DFT results

compound	symmetry	experiment	theory	result
cesium bismuth bromide perovskite	-	a = 7.98, c = 9.87 Å (powder X-ray diffraction)	BEEF-vdW	unit cell dimension a 8.272 Å; cell parameter along the c axis 10.212 Å
KFeO2	Pbca	a = 5.6, b = 11.26, c = 15.941 Å (320 K, neutron powder diffraction, on the paper's own axes)	PBE0	unit cell dimension a 5.622 Å; lattice constant b 11.272 Å; cell parameter along the c axis 15.913 Å
Y5Pb3	P6_3/mcm	-	DFT-PBEsol	unit cell dimension a 8.949 Å; cell parameter along the c axis 6.552 Å
DyCuGe	P6_3mc	a = 4.231, c = 7.179 Å (polycrystal, 300 K, powder XRD)	PBE0	unit cell dimension a 4.256 Å; cell parameter along the c axis 7.199 Å